Calculated properties

vanadium iridium silicide V12IrSi3 in #47; r2SCAN meta-GGA; avg. Bader charge (V): 0.57 e; avg. Bader charge (Ir): -2.39 e; avg. Bader charge (Si): -1.47 e
hafnium sulfide HfS2 in #194; r2SCAN+rVV10; avg. Bader charge (Hf): 2.24 e; avg. Bader charge (S): -1.12 e
Ba3In3Al2 intermetallic in #63; r2SCAN meta-GGA; colour parameter L*: 79; a* coordinate in CIELAB color space: 0.00; CIE 1976 b* coordinate: -3; chroma C*: 3
C14H20O8 in #5; HSE06 hybrid DFT; calculated Eg^dir: 6.42 eV; calculated band gap in the presence of spin-orbit coupling: 6.36 eV
lanthanum yttrium aluminum germanide LaYAlGe in #38; r2SCAN meta-GGA; electric field gradient Vzz at Al: 1.57 ×10²¹ V/m²; aluminum electric field gradient (EFG) asymmetry parameter: 0.98; Al NQCC (absolute value): 5.58 MHz; frequency of the uppermost Al NQR line: 1.48 MHz; electric field gradient Vzz at Ge: 2.89 ×10²¹ V/m²; germanium electric field gradient (EFG) asymmetry parameter: 0.75
cinnabar (HgS) in P3221; r2SCAN+rVV10; shear modulus μ: 14.5 GPa; tensile modulus: 36.5 GPa; Poisson's ratio σ: 0.26; density: 8.11 g/cm³; bulk modulus B: 24.6 GPa; universal anisotropy index (5G_V/GR + KV/KR − 6): 1.9 [measured: density = 8.2 g/cm³ (cinnabar, calculated from cell data, X-ray cell), bulk modulus = 19.4 GPa (cinnabar, powder, compressibility data)]
sodium mercury fluoride Na6HgF12 in #148; r2SCAN meta-GGA; magnetization M: 0.21 μ_B/atom
calcium zirconium molybdenum oxide Ca2ZrMoO6 in #14; r2SCAN+U; mean atomic spin moment of molybdenum including its induced spin density: 2 μB
La3MgFe8 in R3m; r2SCAN meta-GGA; V/N: 17.1 Å³/atom
BaY3(BO3)4 in R32; r2SCAN meta-GGA; N(EF): 0.46 per eV per atom
C3H10CdCl2O2S in Pna21; r2SCAN+rVV10; formation enthalpy: -0.55 eV atom⁻¹
Y4Pd3Ge in Pmm2; r2SCAN meta-GGA; avg. Bader charge (Y): 1.66 e; avg. Bader charge (Pd): -1.66 e; avg. Bader charge (Ge): -1.66 e